Calculated properties

Calculations on triclinic C₇H₅Br₂NO₂ (P1̄, triclinic) (+1% uniaxial strain along [010]) with r2SCAN+rVV10 yield a cell volume per atom of 11.9 Å³ per atom. Experimentally, unstrained C7H5Br2NO2 (P-1) has a volume of 12.35 Å³/atom (293 K, diffraction).
Calculations on tetragonal H7 K3 Si1 (P4/mbm, tetragonal) with PBEsol yield a cell volume per atom of 13.3 Å³ per atom.
Calculations on gamma-Si₃N₄ (-1.5% biaxial strain in the (111) plane) with TM yield a cell volume per atom of 8.0 Å³ per atom. Experimentally, unstrained Si3N4 (P63/m) has a volume of 10.39 Å³/atom (150 K, diffraction).
Calculations on orthorhombic Co1 Rh3 Sc2 Sn2 (Fmmm, orthorhombic) with r2SCAN+rVV10 yield a cell volume per atom of 15.9 Å³ per atom.